Computed values

orthorhombic Ti3Sn | DFT-r2SCAN | volume 18.1 Å³ per atom
Li6Y(BO3)3 [P21/c] | DFT-r2SCAN | volume 9.8 Å³ per atom; vs measured: volume 9.85 Å³/atom (diffraction)
AgCdGaTe3 [#21] | DFT-r2SCAN | volume 32.2 Å³ per atom
beta-Ga2O3 [C2/m] | r2SCAN0 | volume 10.3 Å³ per atom; vs measured: volume 10.44 Å³/atom (273 K, diffraction)
Hf2Zr2O [#123] | DFT-r2SCAN | volume 18.5 Å³ per atom
Sn2Te3 [R-3m] | DFT-HSE06 | volume 32.1 Å³ per atom
NaLiSe [Pnma] | r2SCAN+rVV10 | volume 19.2 Å³ per atom
ordered InSb0.875As0.125 [#216] | DFT-r2SCAN | volume 34.4 Å³ per atom
Ho6YSe8 [#225] | r2SCAN+rVV10 | volume 24.3 Å³ per atom
KPr3Se4 [#194] | r2SCAN+rVV10 | volume 28.9 Å³ per atom
HfIrSi [#62] | DFT-r2SCAN | volume 15.7 Å³ per atom
β-PtO2 [#58] | DFT-r2SCAN | volume 10.7 Å³ per atom